Computed values

compound & space group & case & theory & remark & result & observed \\
\hline
MgSe & P63mc & - & PBE0@PBE & - & calculated smallest direct gap 4.127 eV & MgSe (zinc blende, F-43m): band gap = 4.05 eV (300 K) \\
Ba3Al3SiGe2 & R32 & +1.5% biaxial strain in the (0001) plane & PBE & - & DOS near E_F (about ±0.2 eV) 0.554 states/eV per atom; elastic strain energy 4.471 meV/atom; half-trace of the in-plane stress tensor (compression negative) 1.611 GPa & - \\
monoclinic PtSnS2Se2 & P2/m & - & r²SCAN+D3(BJ) & - & calculated band-gap energy 0.98 eV & - \\
tetragonal CuPdLa2Sb4 & P-4m2 & +3% shear strain between [110] and [001] & PBEsol & - & ⟨d_NN⟩ 2.903 Å; min. Pd–1NN distance 2.660 Å; longest Pd bond length in the first coordination shell 2.671 Å & - \\
orthorhombic Pd3Pt3Fe2 & Cmmm & at 20 GPa & MACE-MPA-0 (machine-learned potential) & - & volume 13.7 Å³/atom & - \\
tetragonal VTi3ZrN5 & I4mm & - & HSE06 & - & calculated band-gap energy 0.00 eV & - \\
CoNi & Pm-3m & - & r²SCAN+rVV10 & - & DOS near E_F (about ±0.2 eV) 1.135 states/eV per atom; avg. Fermi velocity v_F 3.632 10⁵ m/s; spin polarisation of the electronic states near the Fermi level -74.47 %; max. atomic spin moment m_s 1.964 Bohr magnetons & CoNi (Fm-3m): ordered moment = 1.8 μB (for Co, neutron diffraction) \\
hexagonal Ga2SeS & P-6m2 & - & MACE-MPA-0+D3(BJ) (machine-learned potential) & - & volume 23.6 Å³/atom & - \\
NbWTe4 & - & 2D slab & PBEsol & - & ⟨d_NN⟩ 2.728 Å; thickness d from the bottommost to the topmost atom 3.833 Å; lattice constant a 3.536 Å; b 6.128 Å; average nearest-neighbor distance at the 6-coordinate Nb site 2.778 Å & - \\
tetragonal TiSnPb2O6 & P4mm & - & PBE & - & elastic Debye temperature θ_D 287.3 K & - \\
monoclinic Na2H2OTe & Pm & - & GW (G0W0 from PBEsol) & - & calculated smallest direct gap 3.436 eV & - \\
tetragonal Sc2CN & P4/mmm & - & PBE & - & density 3.951 g/cm^3; ⟨d_NN⟩ 2.298 Å; lattice constant a 3.256 Å; unit-cell edge length c 4.597 Å; average nearest-neighbor distance at the 6-coordinate Sc site 2.301 Å & - \\
tetragonal CaSrPI & P4/mmm & - & WC & without LO-TO splitting & highest Γ-point phonon frequency 210 cm^-1 & - \\
orthorhombic Al7Co4Ir & Pmmm & -1% biaxial strain in the (001) plane & PET-OMat-S (machine-learned potential) & - & elastic strain energy 3.468 meV/atom; half-trace of the in-plane stress tensor (compression negative) -3.759 GPa & - \\
tetragonal Ni6PtFe & P4/mmm & - & r2SCAN & - & magnetization M 0.96 Bohr magnetons per atom & - \\
orthorhombic titanium nitride bromide (TiNBr) & Cmmm & at 6 GPa & PET-OMat-S (machine-learned potential) & - & volume 15.6 Å³/atom & TiNBr (Pmmn) at ambient pressure: volume = 18.26 Å³/atom (diffraction) \\